Calculated properties

Crystal & Space group & System & Functional & Remark & Result & experiment \\
\hline
trigonal Zr₃SSe₅ & #156 & niobium atom occupying a zirconium lattice site (site 1 of 3), 1 out of 12 & HSE06+D3(BJ) & - & theoretical widest gap near the Fermi level 0.507 eV; theoretical gap between filled and empty levels 0.000 eV & - \\
rhombohedral GaAl₆PAs₆ & #160 & - & MS1 & - & theoretical widest gap near the Fermi level 1.819 eV; theoretical gap between filled and empty levels 1.819 eV & - \\
orthorhombic Mg₈PSe₇ & #71 & pair in the close arrangement & DFT-r2SCAN & - & theoretical widest gap near the Fermi level 1.873 eV; theoretical gap between filled and empty levels 1.873 eV & - \\
trigonal Ba₃NiGe₂O₈ & #164 & nitrogen atom occupying an oxygen lattice site (5-fold site), 1 out of 16 & DSH & doubtful & theoretical widest gap near the Fermi level 2.735 eV & - \\
BeCu2I4 & I-42m & Pt substituting for Cu, 1 in 10 & SOGGA & - & theoretical widest gap near the Fermi level 1.738 eV; theoretical gap between filled and empty levels 0.000 eV & - \\
orthorhombic Na₃NpO₄ & #69 & - & r²SCANh & doubtful & theoretical widest gap near the Fermi level 0.678 eV & - \\
layered lithium niobite & - & manganese atom occupying a niobium lattice site, 1 out of 8 & DFT-HSE06 & doubtful & theoretical widest gap near the Fermi level 0.588 eV & - \\
hexagonal GeSi₅ & #187 & - & DD-RSH-CAM & - & theoretical widest gap near the Fermi level 0.905 eV; theoretical gap between filled and empty levels 0.905 eV & - \\
Mg2WO5 & Cmcm & N substituting for O (3-fold site), 1 in 30 & DD-r²SCANH & - & theoretical widest gap near the Fermi level 4.359 eV; theoretical gap between filled and empty levels 4.359 eV; net spin moment of the cell 1 μB; largest spin moment on one atom 0.703 μB & - \\
Sc2ZnO4 & Fd-3m & Ga substituting for Sc, 1 in 8 & DD-r²SCANH & - & theoretical widest gap near the Fermi level 6.051 eV; theoretical gap between filled and empty levels 6.051 eV & - \\
ilmenite-type ZnSnO3 & R-3 & Mn substituting for Sn, 1 in 8 & r²SCAN0 & - & theoretical widest gap near the Fermi level 4.722 eV; theoretical gap between filled and empty levels 4.722 eV; net spin moment of the cell 3 μB; largest spin moment on one atom 2.850 μB & undoped ZnSnO3 (R-3): band gap = 3.7 eV (powder, optical absorption) \\
trigonal Li₆NCl₃ & #164 & - & MS2 & - & theoretical widest gap near the Fermi level 2.440 eV; theoretical gap between filled and empty levels 2.440 eV & - \\
wurtzite beryllium monoxide & - & germanium atom occupying a beryllium lattice site, 1 out of 36 & CAM-B3LYP & - & theoretical widest gap near the Fermi level 8.088 eV; theoretical gap between filled and empty levels 8.088 eV & undoped BeO (P63mc): band gap = 10.6 eV \\
AlBrI2 & Cm & neutral Al vacancy, 36-atom cell & DD-r²SCANH & - & theoretical widest gap near the Fermi level 2.642 eV; theoretical gap between filled and empty levels 0.000 eV; largest spin moment on one atom 0.126 μB & - \\
orthorhombic CsB₂TaO₆ & #31 & gallium atom occupying a boron lattice site, doped with 25% gallium & DFT-HSE06 & - & theoretical widest gap near the Fermi level 4.789 eV; theoretical gap between filled and empty levels 4.789 eV & - \\
tetragonal InGaAl₂Sb₄ & #82 & cadmium atom occupying an indium lattice site, 1 out of 5 & DFT (LDA) & - & theoretical widest gap near the Fermi level 0.415 eV; theoretical gap between filled and empty levels 0.000 eV & - \\